Computed values

Within PBE+D3(BJ), a 2D form of Sb2Se2Te (+1.6% biaxial strain in its plane) (remark: doubtful) is found to have an E_vac − E_VBM of 5.46 eV.
HfTiO4 (I-4m2) (+1% biaxial strain in the (110) plane) was studied in SCAN (remark: doubtful), where its hole effective mass (harmonic mean over directions) equals 2.622 mₑ.
AlAs2In3N2 (C2) was studied in DFT-PBEsol, where its density of states within about 0.2 eV of the Fermi energy equals 0.045 states/eV per atom.
Within DFT-PBEsol, NbS5Ta (I4mm) is found to have a density of states within about 0.2 eV of the Fermi energy of 0.451 states/eV per atom.
Within DFT-PBEsol, SiO2 (Pccn) (+2% biaxial strain in the (100) plane) is found to have an average volume per atom of 14.2 Å^3/atom. In experiments on unstrained SiO2 (P3221), the volume is 13.03 Å³/atom (diffraction).
As2Cl12Cs4Mn (R-3m) (-1.5% uniaxial strain along [1-100]) was studied in DFT-PBE, where its highest spin moment of any atom equals 4.652 μ_B.
A 2D form of Se2Te2TiZr (+3% biaxial strain in its plane) was studied in DFT-PBE (remark: doubtful), where its elastic strain energy equals 15.13 meV/atom.
Within DFT-PBE, Al2CuRu (P4mm) is found to have a density of 6.698 g/cm³, a mean nearest-neighbour distance of 2.575 angstrom, a lattice constant a of 3.057 angstrom, a c of 17.40 angstrom and a mean distance d_avg of the 14 nearest atoms from the Cu site of 2.786 angstrom.
Within DFT-PBE, SSeSn2Te2 (Pm) is found to have a formation energy from the elements of -0.17 eV per atom.
Within PET-OMat-S (machine-learned potential), NiW6Zn (Pm-3) is found to have a Voigt–Reuss–Hill shear modulus of 85.88 GPa, a VRH-averaged elastic modulus E of 231.3 GPa, an elastic stiffness c11 of 453.1 GPa, an elastic stiffness c12 of 151.3 GPa and an elastic stiffness c44 of 57.79 GPa.
Within DFT-PBE, Ge3Si3VW2 (Cm) is found to have a density of states within about 0.2 eV of the Fermi energy of 0.329 states/eV per atom.
Co2Fe3Ni (Cmmm) (-1.5% uniaxial strain along [010], other dimensions held) was studied in DFT-PBE, where its total magnetic moment per atom equals 2.04 μ_B/atom.
Within DFT-PBE, CoAl (P213) (+0.5% uniaxial strain along [001]) is found to have an elastic strain energy of 0.270 meV/atom and a σ (uniaxial, tension positive) of 1.228 GPa.
AlBiGaInSb4 (Aem2) was studied in DFT (r2SCAN), where its calculated band gap equals 0.00 eV.
Within DFT (r2SCAN), Cl2OSr2 (Cmmm) (on the lattice of Sr2OBr2) is found to have a hole effective mass (harmonic mean over directions) of 2.471 mₑ.
CaCoO2 (P4/mmm) (-1% uniaxial strain along [100]) was studied in DFT-PBE, where its average volume per atom equals 11.7 Å^3/atom.